Simulation summary

Crystal, Case, Functional, Cell volume per atom [Å³/atom], expt.
wurtzite AlN, "biaxial ε_∥ = -0.75%, (0001) plane", GGA-PBEsol, 10.4, unstrained AlN (P63mc): volume 10.43 Å³/atom (diffraction)